Simulation summary

compound	space group	functional	enthalpy of formation [eV/atom]	expt.
orthorhombic barium cadmium thorium sulfide (Ba₂CdThS₅)	Cmc2₁	r²SCAN+rVV10	-2.06	-
monoclinic magnesium palladium silicide (Mg₂PdSi₂)	C2/m	r²SCAN	-0.38	-
tetragonal Ni-Rh-Zn compound Ni₁₅RhZn₄	P4/mmm	r²SCAN	-0.09	-
Bi2V3S6	P63/mcm	r²SCAN	-0.90	-
YScAgZn	F-43m	r²SCAN	-0.32	-
tetragonal Sm-Mn-Co compound SmMn₄Co₈	I4/mmm	r²SCAN	0.06	-
tetragonal Ta-Ru-Rh compound Ta₆RuRh	I4/mmm	r²SCAN	-0.29	-
tetragonal magnesium telluride (MgTe)	P4/nmm	r²SCAN+rVV10	-0.93	MgTe (P63mc): formation enthalpy -208 kJ/mol (powder, tabulated experimental enthalpy)